Simulation summary

Sn<sub>2</sub>GeSi (P3m1) (+2% [0001] uniaxial strain) was studied in GGA-PBE, where its average lateral strain equals -0.595 %. Na (Im-3m) was studied in MS2, where its volume per atom equals 38.4 Å³ per atom. In the lab, it shows a volume of 37.71 Å³/atom (5 K, diffraction).